Simulation summary

* orthorhombic copper germanate: revPBE0 (remark: not the ground state) calculated maximum gap around the Fermi energy 4.130 eV, calculated E_LUMO − E_HOMO 4.130 eV, highest spin magnetic moment among all atomic sites 0.754 Bohr magnetons; vs experimental value: optical gap = 3.5 eV (roughly, at an unstated temperature, from the absorption edge)
* RhWNb6 [I4/mmm], (100) surface, 9.1 Å thick layer: DFT (r2SCAN) specific surface energy 2.5 J/m^2
* BiLaTe [Pnma], neutral Bi-on-Te antisite defect, 24-atom supercell, referenced to the pure elements: hybrid DFT (HSE06) (remark: doubtful: it includes the strain energy of another functional's geometry) defect formation enthalpy ΔH_f 1.9 eV
* NiTaB [Cmcm], (001) surface, 6.1 Å thick layer: DFT (r2SCAN) average nearest-neighbor distance 2.108 Å, slab thickness between the outermost nuclei 4.540 Å, shortest interatomic distance d_min 1.778 Å
* CuY2As2 [P63/mmc], Lu on the Y site, 1 of 12 replaced: PET-MAD-S 1.6 (machine-learned potential) substitutional energy 0.3 eV
* FeScGe [P4/nmm]: hybrid DFT (HSE06) DOS within ~0.4 eV of E_F 0.330 states/eV per atom, spin polarization near the Fermi level -50.27 %, highest spin magnetic moment among all atomic sites 3.169 Bohr magnetons; vs experimental value: FeScGe (hexagonal Fe2P-type, P-62m): ordered moment = 0.53 μB (single crystal, for Fe, 4 K, single-crystal neutron diffraction)
* Li3PTe4 [Pmn21]: DFT (PBEsol) calculated bandgap energy 0.9 eV
* InSnI3 [C2/m], (110) surface, 4.3 Å film: DFT (r2SCAN) ionization potential (IP) 6.0 eV
* Co3Si [P63/mmc], Re on the Si site, 1 of 6 replaced: r2SCAN+SOC substitutional energy 1.4 eV
* Al4Cu2Fe [R-3m], (0001) surface, 6.6 Å thick layer: WC electron work function 4.4 eV
* Sr2Pt3AgAl4 [P-4m2], neutral Al vacancy (site 2 of 3), 30-atom cell: DFT (r2SCAN) DOS within ~0.4 eV of E_F 0.481 states/eV per atom
* AuScCaTe3 [P21/m], (010) surface, 10.3 Å thick layer: DFT (r2SCAN) (remark: doubtful: it includes the strain energy of another functional's geometry) specific surface energy 0.6 J/m^2
* RbCl2F [Cm], (010) surface, 4.6 Å film: hybrid DFT (HSE06) calculated bandgap energy 4.8 eV
* Al4CuAg2Ir [P3m1]: DFT (PBEsol) lowest zone-centre optic mode frequency (negative when imaginary) 40.13 cm-1
* NbTiZrN3 [I4mm], neutral vacancy on the Nb sublattice, periodic cell with 30 atoms: DFT (r2SCAN) average nearest-neighbor outward relaxation at the defect site 0.052 Å, maximum host-atom displacement 0.149 Å
* TaNaN2 [I-42d]: TASK (remark: doubtful) harmonic mean of the directional hole effective masses 1.905 m_0
* BiIn2RuO8 [Cmmm], neutral Ru-on-In antisite defect, 24-atom supercell, referenced to the pure elements: DFT (r2SCAN) (remark: doubtful: the cells may be in different spin or electronic states, so their differences needn't come from the stated change) defect formation enthalpy ΔH_f 1.2 eV
* InAlRu2Mg4 [C2/m]: DFT (PBEsol) DOS within ~0.4 eV of E_F 0.534 states/eV per atom, ΔE_mix vs. P63/mmc Mg2RuIn and P63/mmc Mg2RuAl 1.041 meV atom⁻¹
* Al2InPSb2 [P3m1], (11-20) surface, 4.3 Å thick layer: DFT (r2SCAN) ionization potential (IP) 5.5 eV
* La5B2N4O2 [P-1], neutral vacancy on the La sublattice (6-fold site), periodic cell with 26 atoms: hybrid DFT (HSE06) DOS within ~0.4 eV of E_F 0.119 states/eV per atom
* Sn2Lu [Cmcm], (001) surface, 10.6 Å thick layer: DFT (r2SCAN) DOS within ~0.2 eV of E_F 0.556 states/eV per atom
* Hg3SSe2 [Cc], (010) surface, 6.4 Å thick layer: DFT (r2SCAN) conduction band minimum below the vacuum level 4.6 eV
* Pt2B [P63/mmc], Cd on the Pt site, 1 of 16 replaced: DFT (r2SCAN) cell parameter a 2.962 Å, length of lattice vector c 10.31 Å, ⟨d⟩ from the doped site to its 3 NNs 2.571 Å, relative change in mean atomic volume 2.080 %
* AlIrNbLi [F-43m]: DFT (PBEsol) polycrystalline longitudinal sound velocity 5.801 km/s, shear sound speed (polycrystalline) 3.263 km/s, θ_D^el 445.7 K
* Ir3CoLa2 [R-3m]: DFT (PBEsol) DOS within ~0.4 eV of E_F 0.972 states/eV per atom, Voigt–Reuss–Hill shear modulus 60.28 GPa, Hill Young's modulus E_H 162.6 GPa, frequency of the highest optical mode at Γ in the computed cell 212.4 cm-1, ΔE_mix vs. Fd-3m LaIr2 and Fd-3m LaCo2 -26.36 meV atom⁻¹, Poisson's ratio (Voigt–Reuss–Hill average) 0.348
* L12 PdCu3 [Pm-3m], As substituting for Cu, 1 in 24: DFT (PBEsol) substitutional energy -0.5 eV
* GaAlNAs [Pmn21], (100) surface, 3.5 Å film: DFT (r2SCAN) specific surface energy 0.6 J/m^2
* PtY2 [Pnma], Zn on the Pt site, 1 of 8 replaced: hybrid DFT (HSE06) DOS within ~0.4 eV of E_F 0.745 states/eV per atom
* Sr2Au2Sb [Immm], (010) surface, 9.9 Å film: hybrid DFT (HSE06) (remark: doubtful: it includes the strain energy of another functional's geometry) specific surface energy 0.4 J/m^2
* Hf4SiP [P4/mcc], vanadium on the Hf site, 1 of 16 replaced: DFT (r2SCAN) DOS within ~0.4 eV of E_F 0.417 states/eV per atom
* Sc2Y2CSb2 [I4/mmm], Bi on the Sb site, 1 of 10 replaced: DFT (LDA) (remark: doubtful: it includes the strain energy of another functional's geometry) substitutional energy 0.5 eV
* Fe (iron) [Fm-3m], substitutional Li, 1 of 27 replaced: hybrid DFT (HSE06) DOS within ~0.4 eV of E_F 0.556 states/eV per atom, spin polarization near the Fermi level -54.76 %, highest spin magnetic moment among all atomic sites 3.145 Bohr magnetons